DFT results

crystal	symmetry	case	theory	remark	result	expt.
ferroelectric LiNbO3	R3c	-3% uniaxial strain along [1-100], other dimensions held	r2SCAN meta-GGA	-	avg. NN distance rNN 1.896 Å; shortest O–X distance (X in the first shell) 1.865 Å; first-shell O bond distance (max.) 2.251 Å	-
SbNbC₂	-	sheet, uniaxial strain εyy = -1.2%, y in-plane and ⊥ shortest lattice vector	GLLB-SC	-	conduction-band effective mass 0.25 m_e	-
Bi2S3	-	sheet	HSE06@PBE	-	E_vac − E_CBM 5.17 eV	-
CaPbSn₂O₆ (calcium lead tin oxide)	P4/mmm	5 GPa	PET-OMat-S (machine-learned potential)	-	volume 13.3 Å^3/atom	-
rutile TiO2	P42/mnm	+0.75% biaxial strain in the (001) plane	DFT (PBE)	-	volume 10.8 Å^3/atom	unstrained TiO2 (P42/mnm): volume = 10.39 Å³/atom (diffraction)
In₃GaN₄ (indium gallium nitride)	Pm	under biaxial strain of +2% in the (001) plane, other dimensions fixed	r2SCAN meta-GGA	-	energy relative to the unstrained structure 11.23 meV atom⁻¹; average of the two in-plane principal stresses (tension taken as positive) 6.245 GPa	-
CoNiSn	P3m1	-	DFT (PBE)	-	DOS within ~0.2 eV of EF 0.825 states/eV per atom; spin polarisation of the electronic states near the Fermi level -22.48 %; highest spin magnetic moment among all atomic sites 0.766 Bohr magnetons	-
K2Li8TaNbO10	P1	+1.6% biaxial strain in the (010) plane, other dimensions held	optB88-vdW	doubtful	conduction-band effective mass 5.48 m_e	-
WSSe	P-3m1	+1.5% (0001) biaxial strain	PBE+D3(BJ)	-	energy relative to the unstrained structure 6.557 meV atom⁻¹; average of the two in-plane principal stresses (tension taken as positive) 3.767 GPa	-
Cs2Pb2Cl3Br3	P-4m2	-	MACE-MPA-0 (machine-learned potential)	-	volume 40.8 Å^3/atom	-
intermetallic DyFe₈CuAl₂	I4₁/amd	-	DFT (PBE)	-	length of lattice vector a 10.09 Å; lattice parameter c 6.374 Å	-
TiWSi₄ (titanium tungsten silicide)	F222	-1.6% (001) biaxial strain	PET-OMAD-S (machine-learned potential)	-	volume 13.2 Å^3/atom	-
ScIn2AlO6	R3	-	DFT (PBE)	-	calculated lowest direct band-gap energy E_dir 2.817 eV	-
BaSrSnZrO₆	Pmmm	-	DFT (PBEsol)	-	ρ_calc 6.296 g/cc; avg. NN distance rNN 2.224 Å; length of lattice vector a 4.140 Å; b 5.808 Å; lattice parameter c 5.823 Å; mean bond length between the Sn site and its 6 nearest neighbours 2.054 Å	-
intermetallic Fe₄HgPb	P-6m2	-	DFT (PBEsol)	doubtful	net magnetic moment μ 1.64 Bohr magnetons per atom	-
Si2CGe	I-42d	+1.5% biaxial strain in the (100) plane	DFT-LDA	without LO-TO splitting	ω_max(Γ) 696 1/cm	-
HfMoCN	R3m	-	BLYP	-	DOS within ~0.2 eV of EF 0.434 states/eV per atom; Fermi velocity averaged over the Fermi surface 4.722 10⁵ m/s	-
Mg₂ZnO₃ (magnesium zinc oxide)	I4/mmm	-1.6% (001) biaxial strain	PBE0@PBE	-	calculated lowest direct band-gap energy E_dir 5.888 eV	-
pyrite iridium oxide	-	-	DFT (PBEsol)	-	speed of sound (longitudinal, polycrystalline) 6.413 km/s; transverse sound velocity vt of the polycrystalline aggregate 3.446 km/s; Debye temperature from elastic constants 539.4 K	-
magnesium oxide	-	-2.4% (001) biaxial strain	DFT (PBE)	-	volume 9.3 Å^3/atom	unstrained MgO (Fm-3m): volume = 9.34 Å³/atom (296 K, diffraction)
KMoS₂ (potassium molybdenum sulfide)	P-1	-	SevenNet-l3i5 (machine-learned potential)	doubtful; without LO-TO splitting	ω_max(Γ) 415 1/cm	-
wurtzite aluminum antimonide	P6₃mc	-	DFT (PBE)	-	softest optical mode frequency at q = 0 (negative if unstable) 47.70 1/cm	-
NbWMo₂Se₈ (niobium tungsten molybdenum selenide)	P3m1	-	PBE+D3(BJ)	-	formation enthalpy -0.69 eV atom⁻¹	-
CdZnSn₂O₆ (cadmium zinc tin oxide)	R3	-	r2SCAN meta-GGA	-	conduction-band effective mass 0.21 m_e	-
AlBN₂	Pmc2₁	ε = +3% along [100], all other strain components zero	DFT (PBEsol)	-	avg. NN distance rNN 1.672 Å; shortest Al–X distance (X in the first shell) 1.860 Å; first-shell Al bond distance (max.) 1.901 Å	-
TaMo2Cu2Al6	Cm	-	BLYP	doubtful: it includes the strain energy of another functional's geometry	formation enthalpy -0.14 eV atom⁻¹	-
AlB₃N₃P	P-6m2	-	HSE03	-	calculated lowest direct band-gap energy E_dir 1.110 eV	-
intermetallic TaMoCuAl₅	P4/mmm	-	r2SCAN meta-GGA	-	formation enthalpy -0.27 eV atom⁻¹	-
In5Al3P8	R3m	R3m order with 25% unlike pairs	GFN1-xTB (tight binding)	-	volume 24.6 Å^3/atom	-
Ru₂B₃ (ruthenium boride)	P6₃/mmc	+2% (10-10) biaxial strain	r2SCAN meta-GGA	-	lattice parameter c 13.04 Å; ρ_calc 8.111 g/cc; avg. NN distance rNN 2.059 Å; shortest B–X distance (X in the first shell) 1.853 Å; first-shell B bond distance (max.) 2.221 Å; out-of-plane strain normal to (10-10) -1.498 %	unstrained Ru2B3 (W2B5 type, P63/mmc): a = 2.904, c = 12.812 Å (arc-melted, X-ray powder diffraction); unstrained Ru2B3 (hexagonal, P63/mmc): density = 8.32 g/cm³ (theoretical density from lattice)
PbZn₅STe₅	P3m1	-	DFT-LDA	-	formation enthalpy -0.27 eV atom⁻¹	-
Y2CaS4	Fd-3m	-	LAK	-	conduction-band effective mass 0.55 m_e	-